Simulation summary

With PBE, we obtain for Be3ZnO4 [Amm2] an average electron effective mass of 0.46 m_0.

Calculations on rhombohedral ordered Sc₀.₆Al₀.₄N [R-3m, rhombohedral] (-1.5% biaxial strain in the (0001) plane) with PBE yield an average electron effective mass of 0.30 m_0.

Calculations on tetragonal Al₂O₆SrZr [P4/mmm, tetragonal] (at 4 GPa) with r²SCAN yield a hole effective mass (harmonic mean over directions) of 0.801 m_0.

With WC, we obtain for cubic MnZn₃ [Pm-3m, cubic] (on the lattice of MnNi3) an electronic density of states near the Fermi level (within about 0.2 eV) of 0.336 states/eV per atom, an average v_F of 4.405 10⁵ m/s, a spin polarization near the Fermi level of 2.24 % and a largest local spin magnetic moment μ_spin of 1.480 Bohr magnetons. In the lab, unstrained MnZn3 (α) shows an ordered moment of 2.5 μB (for Mn, neutron diffraction).

With SevenNet-0 (machine-learned potential), we obtain for tetragonal O₂Si [I4₁/amd, tetragonal] (+4.5% biaxial strain in the (100) plane) an energy relative to the unstrained structure of 37.85 meV atom⁻¹ and a mean biaxial stress (tension positive) of 14.62 GPa.

Calculations on orthorhombic LiNa₅S₆ [Amm2, orthorhombic] (+1.6% biaxial strain in the (010) plane) with PBEsol yield a cell volume per atom of 21.5 A^3/atom.

With MACE-MPA-0 (machine-learned potential), we obtain for AlN [Fm-3m] (+2% biaxial strain in the (111) plane, other dimensions held) an energy relative to the unstrained structure of 13.27 meV atom⁻¹ and a mean biaxial stress (tension positive) of 12.11 GPa.

With r²SCAN, we obtain for Mg3SeTe2 [Imm2] (+2.25% biaxial strain in the (010) plane) a longest center-to-vertex distance in the Te coordination polyhedron of 2.812 Å and an ε_⊥ (normal to the (010) plane) of -1.807 %.

With PBE, we obtain for orthorhombic Al₈Cu₂Ni₅Ru [Cmmm, orthorhombic] an enthalpy of formation of -0.58 eV/atom.

Calculations on monoclinic GaOs₂P [P2₁, monoclinic] with PBE yield an enthalpy of formation of -0.10 eV/atom.

Calculations on CuAu-ordered CuInSe₂ with PBEsol (remark: without LO-TO splitting) yield a highest-frequency Γ mode without LO–TO splitting of 209 1/cm. Measurements on CuInSe2 (I-42d) find a highest zone-centre phonon of 212 cm⁻¹ (unpolarised far-infrared reflectivity).

With r²SCAN, we obtain for monoclinic LiNa₃Nb₄O₁₂ [C2, monoclinic] (+1.5% biaxial strain in the (001) plane) an a of 5.638 Å, a b-axis lattice constant of 9.155 Å, a c-axis length of 10.72 Å, a ρ of 3.840 g cm⁻³, a mean nearest-neighbour distance of 1.978 Å and a shortest O–neighbor distance in the first coordination shell of 1.874 Å.

Calculations on nitratine (NaNO3) [R-3c] (+0.75% biaxial strain in the (0001) plane) with SevenNet-l3i5+D3(BJ) (machine-learned potential) yield a cell volume per atom of 12.5 A^3/atom. When unstrained NaNO3 (R-3c) is measured, the volume is 12.69 Å³/atom (diffraction).

Calculations on monoclinic Pd₃Pt₂RuSi₃ [Pm, monoclinic] (-2.25% uniaxial strain along [100]) with PET-OMat-S (machine-learned potential) yield a cell volume per atom of 14.6 A^3/atom.

Calculations on monoclinic GeMg₂N₄Si [Pc, monoclinic] (-1.5% uniaxial strain along [001]) with SevenNet-l3i5 (machine-learned potential) yield a cell volume per atom of 11.4 A^3/atom.

With PBE, we obtain for tetragonal HfO₂ [P4₂/nmc, tetragonal] a cell volume per atom of 11.3 A^3/atom. In experiments on HfO2 (P21/c), the volume is 11.53 Å³/atom (diffraction).

With PBEsol, we obtain for orthorhombic Nb₂P₃Ta [Fdd2, orthorhombic] a relative energy E_rel (reference: Cc ordering) of -0.286 meV atom⁻¹.

Calculations on Sn3Zn5Se7Te [Pm] with LDA yield a hole effective mass (harmonic mean over directions) of 0.628 m_0.

With PBEsol, we obtain for tetragonal ordered AlAs₀.₅Sb₀.₅ [P-4m2, tetragonal] a computed direct gap E_g,dir of 0.619 eV.

With PBEsol, we obtain for wurtzite BN (+1% uniaxial strain along [0001]) a cell volume per atom of 5.9 A^3/atom. When unstrained BN (F-43m) is measured, the volume is 5.91 Å³/atom (diffraction).

Calculations on hexagonal-diamond Ge (+2.4% shear strain between [11-20] and [0001]) with PBEsol (remark: without LO-TO splitting) yield a highest-frequency Γ mode without LO–TO splitting of 289 1/cm. Experiment gives unstrained Ge (4-layer polytype, P63/mmc) a highest zone-centre phonon of 299 cm⁻¹ (powder, Raman).

With PET-OMAD-S (machine-learned potential), we obtain for rhombohedral AlBPSb [R3m, rhombohedral] a stiffness matrix element C44 of 42.62 GPa, a VRH Poisson's ratio of 0.249, a calculated Vickers hardness (empirical relation) of 7.892 GPa, an isotropic aggregate V_P of 6.166 km s⁻¹, a transverse sound velocity v_t of the polycrystalline aggregate of 3.562 km s⁻¹ and a Debye temperature from elastic constants of 439.7 K.

Calculations on hexagonal S₃SnSr [P6₃mc, hexagonal] with HSE06 yield a computed direct gap E_g,dir of 1.184 eV.

Calculations on cubic CaPd [Pm-3m, cubic] (on the lattice of CaHg) with PBEsol yield an electronic density of states near the Fermi level (within about 0.2 eV) of 0.419 states/eV per atom.